Simulation summary

According to LDA, paraelectric hexagonal ScMnO$_3$ has a D(E) averaged from about 0.2 eV below to about 0.2 eV above E$_F$ of 0.139 states/eV per atom, a spin polarization near E$_F$ of -29.98 % and a largest on-site spin moment of 2.895 Bohr magnetons. As measured, ScMnO3 (hexagonal YMnO3 type, P63cm) has an ordered moment of 4 μB (for Mn, approximate, neutron diffraction).
At the PET-OMAD-S (machine-learned potential) level, AgSn in Pm-3m shows a ΔE relative to P3m1 of -12.43 meV/atom.
According to PBE, SnO in No. 12 has a V/N of 19.5 Å³/atom. When SnO (P4/nmm) is measured, the volume is 18.13 Å³/atom (296 K, diffraction).
At the rigid-ion Morse (force field) level, CaZn3O4 in C2/m shows a lowest zone-center optical phonon frequency (negative if imaginary) of 126.8 cm-1.
At the rev-vdW-DF2 level, ordered Sc$_{0.5}$Al$_{0.5}$N in No. 166 (+1% biaxial strain in the (10-10) plane) (remark: doubtful) shows an average electron effective mass of 0.37 m0.
According to r²SCAN, SnSrTa$_2$O$_6$ in No. 123 has a V/N of 13.2 Å³/atom.
According to LDA, ordered FeSn$_{0.25}$Ge$_{1.75}$ in No. 38 (+2% biaxial strain in the (100) plane) has a D(E) averaged from about 0.4 eV below to about 0.4 eV above E$_F$ of 0.544 states/eV per atom, a spin polarization near E$_F$ of -21.94 % and a largest on-site spin moment of 1.584 Bohr magnetons.
According to r²SCAN, YFeVO4 in P21/m has a magnetic moment per atom of 0.00 μB/atom.
At the PET-OMAD-S (machine-learned potential) level, Cs$_2$NaInI$_6$ in No. 123 shows a lowest zone-center optical phonon frequency (negative if imaginary) of -53.73 cm-1.
At the MACE-MPA-0+D3(BJ) (machine-learned potential) level, wurtzite HgSe in P63mc shows a bulk modulus B$_0$ of 44 GPa. When HgSe (F-43m) is measured, the bulk modulus is 50 GPa.
According to r2SCAN0, Sn$_3$CdO$_4$ in No. 8 has a theoretical band gap of 2.23 eV.
At the MACE-MPA-0 (machine-learned potential) level, ScInAl$_2$O$_6$ in No. 146 shows a lowest zone-center optical phonon frequency (negative if imaginary) of 166.4 cm-1.
According to r2SCAN+rVV10, SnMoS4 in P-6m2 has an E$_{form}$ of -0.57 eV atom⁻¹.
According to PBEsol, corundum-type Cr$_2$O$_3$ (-2% biaxial strain in the (10-10) plane) has a V/N of 9.2 Å³/atom. Measurements on unstrained Cr2O3 (R-3c) find a volume of 9.64 Å³/atom (diffraction).
At the GFN1-xTB (tight binding) level, LiBi$_6$Se$_8$ in No. 148 shows a bulk modulus B$_0$ of 63 GPa.
At the r²SCAN level, KBiHfTiO6 in F-43m shows an E$_{form}$ of -2.71 eV atom⁻¹.